First-principles data

At the GGA-PBE level, hexagonal caesium selenide (P6₃/mmc) shows a volume per atom of 43.5 A^3/atom. According to DFT-LDA, hcp cadmium metal (P6₃/mmc) has a volume per atom of 19.8 A^3/atom. Experimentally, Cd (P63/mmc) has a volume of 21.59 Å³/atom (diffraction). At the SevenNet-0 (machine-learned potential) level, γ-titanium monoaluminide shows an elastic constant C44 of 40.63 GPa, a Poisson's ratio (Voigt–Reuss–Hill average) of 0.398, a longitudinal wave speed cL in a polycrystal of 6.152 km/s, an aggregate shear-wave velocity VS of 2.535 km/s and an elastic Debye temperature θD of 337.5 K. As measured, TiAl (γ, P4/mmm) has a Poisson's ratio of 0.238. According to PET-MAD-S 1.6+D3(BJ) (machine-learned potential), rhombohedral Sc₃Ga₃WO₁₂ (R3) has a bulk elastic modulus of 164 GPa. At the r²SCAN+rVV10 level, triclinic AuO₂F₆ (P1̄) (at 2 GPa) (remark: doubtful: the result may owe much to the strain of another method's geometry) shows an electronic DOS in a window of about ±0.2 eV centered on the Fermi energy of 0.784 states/eV per atom. At the DFT-LDA level, MgHgS2 (R3m) (-3.6% biaxial strain in the (0001) plane) shows an E_strain of 19.71 meV per atom and a mean in-plane normal stress in the tension-positive convention of -3.680 GPa. According to GFN1-xTB (tight binding), B1 indium(III) nitride has a longitudinal wave speed cL in a polycrystal of 5.428 km/s, an aggregate shear-wave velocity VS of 3.106 km/s and an elastic Debye temperature θD of 422.8 K. Measurements on InN (P63mc) find a Debye temperature of 660 K (298 K). At the GGA-PBEsol level, trigonal Hg₄SSe₂Te (P3m1) shows a bulk elastic modulus of 49 GPa. At the GGA-PBE level, vacancy-ordered double perovskite K2TiCl6 (Fm-3m) shows a computed minimum direct energy gap of 2.113 eV. According to r2SCAN meta-GGA, Mg2ZnO3 (P-3m1) (+2.4% biaxial strain in the (0001) plane, other dimensions held) has a CBM effective mass of 0.32 mₑ. According to r2SCAN meta-GGA, zircon thorium orthogermanate (-2% uniaxial deformation along [100]) (remark: without LO-TO splitting) has a maximum zone-center phonon frequency (no LO-TO splitting) of 842 cm-1. At the GGA-PBEsol level, zinc-blende GaN (F-43m) (+1% uniaxial strain along [111]) (remark: without LO-TO splitting) shows a maximum zone-center phonon frequency (no LO-TO splitting) of 532 cm-1. When unstrained GaN (F-43m) is measured, the highest zone-centre phonon is 552 cm⁻¹.